DFT-HSE06 run on RbVBr3 [P63/mmc] finished: magnetic moment = 0.60 μ_B/atom
DFT-HSE06 run on ordered Mg0.4Cd0.6S [I-4m2, No. 119] finished: calculated minimum direct energy gap = 2.871 eV, VRH shear modulus G = 19.58 GPa, modulus of elasticity (Hill average) = 52.91 GPa, C11 = 92.36 GPa, C12 = 34.73 GPa, C13 = 51.85 GPa
LAK run on ordered Pt3Al0.5In0.5 [P4/mmm, No. 123], P4/mmm order with 33% unlike pairs (remark: doubtful: it includes the strain energy of another functional's geometry) finished: E − E(Fm-3m ordering) = -27.91 meV atom⁻¹
rev-vdW-DF2 run on CoAsO4 [Pnc2, No. 30] (remark: doubtful: two programs disagree under rev-vdW-DF2) finished: effective mass of electrons = 1.21 mₑ
DFT-PBEsol run on Sr4Hg3Ga [Pmm2, No. 25] (remark: without LO-TO splitting) finished: highest Γ-point phonon frequency = 132 cm^-1
PET-MAD-S 1.6 (machine-learned potential) run on ordered InP0.4Sb0.6 [Immm, No. 71], +2.25% shear strain between [100] and [001] finished: strain-induced change in total energy = 1.500 meV atom⁻¹, shear component of the stress tensor = 0.867 GPa
DFT-HSE06 run on Sr3WS6 [C2/m, No. 12] finished: calculated minimum direct energy gap = 1.109 eV, median photon energy hν for optical transitions = 2.493 eV
MACE-MPA-0 (machine-learned potential) run on Zr2TiNbSi4 [Pm, No. 6] finished: E_form = -0.80 eV atom⁻¹
DFT-HSE06 run on NaBaVF6 [P312, No. 149], +1% biaxial strain in the (0001) plane finished: magnetic moment = 0.22 μ_B/atom
HSE06+D3 run on In3GaTe2Se2 [R3m, No. 160], +2.4% biaxial strain in the (0001) plane, other dimensions held finished: mean nearest-neighbour distance = 2.720 Å, shortest Ga–neighbor distance in the first coordination shell = 2.612 Å, maximum distance from Ga to its first-shell neighbors = 2.644 Å
DFT-r2SCAN run on CaHfNb2O8 [I-4m2, No. 119] finished: m_h* (harmonic average over directions) = 1.603 mₑ, median photon energy hν for optical transitions = 8.376 eV
AM05 run on SrAl2ZrO6 [P4/mmm, No. 123] finished: effective mass of electrons = 0.60 mₑ
DFT-HSE06 run on TiFeN [P4/nmm, No. 129], spins parallel finished: magnetic moment = 0.88 μ_B/atom
DFT-HSE06 run on Mg2CdS2Te [Cmc21, No. 36], +4.5% biaxial strain in the (001) plane finished: a = 13.36 Å, lattice constant b = 7.613 Å, length of lattice vector c = 6.554 Å, volumetric mass density = 3.515 g cm⁻³, mean nearest-neighbour distance = 2.562 Å, shortest Te–neighbor distance in the first coordination shell = 2.847 Å
r²SCAN+D3(BJ) run on 1T-PtS2 [P-3m1, No. 164] finished: mean atomic volume = 18.5 Å3/atom; vs experimental value: volume = 18.26 Å³/atom (diffraction)
HISS run on SrSn2NiF8 [P2/m], on the lattice of SrCo2NiF8 finished: calculated band gap = 3.02 eV
DFT-r2SCAN run on AuAs3O8 [C2/m, No. 12] finished: volumetric mass density = 5.280 g cm⁻³, mean nearest-neighbour distance = 1.732 Å, a = 8.083 Å, lattice constant b = 5.230 Å, length of lattice vector c = 8.276 Å, angle between the a and c axes of the conventional cell = 98.73 °
HSE06+D3 run on PF3 [Ama2, No. 40] finished: maximum distance from P to its first-shell neighbors = 1.578 Å
mBEEF run on Al2Te3 [I41md] finished: mean atomic volume = 36.6 Å3/atom
DFT-HSE06 run on Mg7S5Se2 [R-3m, No. 166], -0.8% biaxial strain in the (0001) plane finished: a = 3.693 Å, length of lattice vector c = 64.12 Å, volumetric mass density = 3.212 g cm⁻³, mean nearest-neighbour distance = 2.612 Å, shortest Se–neighbor distance in the first coordination shell = 2.674 Å, maximum distance from Se to its first-shell neighbors = 2.674 Å
DFT-r2SCAN run on MoS2 [Pa-3, No. 205], at 2 GPa (remark: doubtful: it includes the strain energy of another functional's geometry) finished: ΔH relative to the 1T polytype = 171.9 meV atom⁻¹
PET-OMAD-S (machine-learned potential) run on Ca2Ga2O5 [Ima2, No. 46] finished: mean atomic volume = 12.0 Å3/atom
PBEsol+DMFT run on BaMnP [P4/nmm, No. 129] finished: maximum long-time d-shell magnetic moment in the paramagnetic phase = 1.629 Bohr magnetons, largest instantaneous d-shell magnetic moment = 2.444 Bohr magnetons, quasiparticle mass enhancement = 3.226
DFT-PBEsol run on MgCdS2 [Pmc21] finished: mean atomic volume = 23.6 Å3/atom
DFT (LDA) run on Ti4TaCrC4 [P3m1, No. 156] finished: calculated band gap = 0.00 eV
r²SCAN+rVV10 run on ZnMn2TiO6 [R3, No. 146], +0.75% biaxial strain in the (0001) plane finished: magnetic moment = 0.20 μ_B/atom
GW (G0W0 from PBE) run on WMoSSe3 [Pm, No. 6] finished: calculated minimum direct energy gap = 1.577 eV
DFT (LDA) run on Y4SiPTeSe [P2/m] finished: average DOS within approximately ±0.4 eV of the Fermi level = 0.287 states/eV per atom
MACE-MPA-0 (machine-learned potential) run on InGa3P2Sb2 [Cmm2] finished: VRH shear modulus G = 27.26 GPa, modulus of elasticity (Hill average) = 70.50 GPa, Poisson's ratio (Hill) = 0.293, Vickers hardness (empirical model) = 4.117 GPa, polycrystalline longitudinal sound velocity = 4.349 km s⁻¹, transverse elastic wave velocity in the polycrystal = 2.353 km s⁻¹
rev-vdW-DF2 run on VTe2 [P63mc, No. 186], +2.25% biaxial strain in the (0001) plane finished: magnetic moment = 0.31 μ_B/atom
WC run on MgZnSe2 [P4/mmm] finished: C13 = 40.99 GPa, C33 = 145.8 GPa, C44 = 36.68 GPa, Poisson's ratio (Hill) = 0.259, polycrystalline longitudinal sound velocity = 4.986 km s⁻¹, transverse elastic wave velocity in the polycrystal = 2.845 km s⁻¹
DFT-r2SCAN run on MnAg2 [C2/m, No. 12], +0.5% biaxial strain in the (010) plane finished: average DOS within approximately ±0.2 eV of the Fermi level = 0.411 states/eV per atom, highest spin moment of any atom = 4.135 Bohr magnetons